Simulation summary

PBE+D3(BJ) run on WAsBr (P-6m2, #187) finished: atomic volume = 19.5 Å³/atom
PBE run on Pb2LaNbO6 (Pmm2, #25), under uniaxial strain of -3% in the [001] direction finished: atomic volume = 18.0 Å³/atom
PBE run on CoNiGeSi (P2_1/m, #11), under uniaxial strain of +1.5% in the [001] direction finished: atomic volume = 12.9 Å³/atom
rev-vdW-DF2 run on PbCdSe2 (Pmn2_1, #31) finished: atomic volume = 27.4 Å³/atom
LDA run on beta-Si3N4 (P6_3/m, #176), under uniaxial strain of +1% in the [0001] direction finished: atomic volume = 10.4 Å³/atom; vs experimental value: unstrained Si3N4 (P63/m): volume 10.39 Å³/atom (150 K, diffraction)
PBE run on LaMgBiSb (P4/nmm, #129) finished: atomic volume = 29.3 Å³/atom
MACE-MPA-0 (machine-learned potential) run on RuTaO4 (Cmmm) finished: atomic volume = 11.6 Å³/atom
PET-OMat-S (machine-learned potential) run on W2C (Pbcn, #60), under uniaxial strain of -1.6% in the [001] direction finished: atomic volume = 12.6 Å³/atom
rigid-ion Morse (force field) run on Ti2SiGeO8 (Imm2, #44) finished: atomic volume = 9.7 Å³/atom
rev-vdW-DF2 run on HfWS4 (C2/m, #12) finished: atomic volume = 19.5 Å³/atom
PBE run on RuNbO4 (Cmmm) finished: atomic volume = 11.5 Å³/atom
LDA run on Cd8Se3Te5 (Pm, #6), 33% unlike-species pairs, Pm ordering finished: atomic volume = 30.9 Å³/atom